DFT results

With LAK, we obtain for tetragonal Al3Au2Zn (P4/mmm) an electronic density of states near the Fermi level (within about 0.2 eV) of 0.253 states/eV per atom.

Calculations on tetragonal BeCdSn2As4 (I-42m) with MACE-MPA-0 (machine-learned potential) yield a cell volume per atom of 25.7 Å³ per atom.

Calculations on cubic MnSi4 (Im-3m) (with the lattice vectors of MnGe4) with OFR2 yield an electronic density of states near the Fermi level (within about 0.2 eV) of 0.557 states/eV per atom, a spin polarization near the Fermi level of 20.42 % and a highest spin magnetic moment among all atomic sites of 2.543 Bohr magnetons.

With MACE-MPA-0+D3(BJ) (machine-learned potential), we obtain for cubic tribarium silicate (P-43m) a cell volume per atom of 18.7 Å³ per atom. Experiment gives Ba3SiO5 (I4/mcm) a volume of 16.62 Å³/atom (diffraction).

Calculations on cubic LiRhAl2 (Fm-3m) with MS0 yield a cell volume per atom of 13.4 Å³ per atom. In experiments on LiRhAl2 (Fm-3m), the volume is 13.35 Å³/atom (diffraction).

With LDA, we obtain for rock-salt InN (Fm-3m) (+1% uniaxial strain along [111]) (remark: without LO-TO splitting) a highest phonon wavenumber at q = 0 (without LO–TO splitting) of 284 cm-1. In the lab, InN (F-43m) shows a highest zone-centre phonon of 457 cm⁻¹ (film, Raman scattering).

Calculations on tetragonal K2CdSiSe4 (I-42m) (with the lattice vectors of Ag2CdSiSe4) with r2SCAN (remark: without LO-TO splitting) yield a highest phonon wavenumber at q = 0 (without LO–TO splitting) of 476 cm-1.

Calculations on monoclinic FeC2N2SeS (Cm) with rVV10 (remark: not the ground state) yield an E_f of 0.18 eV per atom.

With mBEEF, we obtain for Cs2Sr2PBi (P4mm) (+3% biaxial strain in the (100) plane) a cell volume per atom of 47.4 Å³ per atom.

With LDA, we obtain for Sc2AgCu (Cmcm) an E_f of -0.27 eV per atom.

With HSE06, we obtain for trigonal ordered PbSi0.5Ge1.5 (P3m1) a cell volume per atom of 28.0 Å³ per atom.

With r2SCAN, we obtain for rhombohedral Ir4NiSi2 (R-3m) (under biaxial strain of +1.5% in the (0001) plane) an a of 4.115 Å, a c of 19.74 Å, a ρ_calc of 15.21 g/cm³, a mean nearest-neighbour distance of 2.440 Å, a shortest center-to-vertex distance in the Ni coordination polyhedron of 2.467 Å and a first-shell Ni bond distance (max.) of 2.509 Å.

Calculations on Pb3C2Ge (Imm2) with r2SCAN yield an E_f of 1.08 eV per atom.

With GW (G0W0@HSE06), we obtain for monoclinic silica (C2) (under biaxial strain of -2.4% in the (010) plane) a computed band gap of 9.35 eV. Measurements on unstrained SiO2 (phase not stated) find a band gap of 9.0 eV (300 K).

With PBEsol, we obtain for tetragonal titanium diantimonide (I4/mmm) an electronic density of states near the Fermi level (within about 0.2 eV) of 0.646 states/eV per atom, a mean Fermi velocity ⟨vF⟩ of 5.231 10⁵ m/s, an intraband plasma frequency ωp (isotropic average) of 5.432 eV, an in-plane Drude plasma frequency of 5.508 eV, an unscreened plasma frequency along c of 5.276 eV and a ρ × λ (directional average) of 11.06 10⁻¹⁶ Ω m².

Calculations on orthorhombic RhCu2Al3 (Cmmm) with MACE-MPA-0 (machine-learned potential) yield a K0 of 151 GPa.

With r2SCAN+D3(BJ), we obtain for trigonal Ge3Ga3Sb3SeS2 (P31m) (uniaxial strain ∥ [11-20]: -2%) (remark: without LO-TO splitting) a highest phonon wavenumber at q = 0 (without LO–TO splitting) of 306 cm-1.

With SCAN+rVV10, we obtain for rhombohedral YAl3O6 (R3) (+2.25% axial strain along [0001] at fixed cross-section) an energy difference ΔE with respect to the unstrained lattice of 4.484 meV/atom and a uniaxial tensile stress (negative in compression) of 7.151 GPa.

Calculations on tetragonal NbNi2Ga (P4/mmm) with r2SCAN yield a ρ_calc of 8.976 g/cm³, a mean nearest-neighbour distance of 2.522 Å, an a of 2.790 Å, a c of 6.653 Å and an average distance from the Ga site to its 14 nearest neighbors of 2.677 Å.

Calculations on rhombohedral Ti2CuAl3 (R-3m) (under biaxial strain of +2.25% in the (11-20) plane) with PBEsol yield a magnetization M of 0.08 μ_B/atom.

Calculations on tetragonal Y3Hg2Ga (P4/mmm) with HSE06 yield a computed band gap of 0.00 eV.

With MGGAC, we obtain for cubic manganese hexafluorotitanate (Fm-3m) a highest spin magnetic moment among all atomic sites of 4.651 Bohr magnetons.

Calculations on NiAs-type titanium monoselenide (P63/mmc) (under biaxial strain of +2% in the (11-20) plane) with vdW-DF3-opt1 (remark: without LO-TO splitting) yield a highest phonon wavenumber at q = 0 (without LO–TO splitting) of 255 cm-1.

Calculations on orthorhombic Ga6NP5 (Pmm2) with GW (G0W0@r2SCAN) yield a computed minimum vertical band gap of 1.051 eV.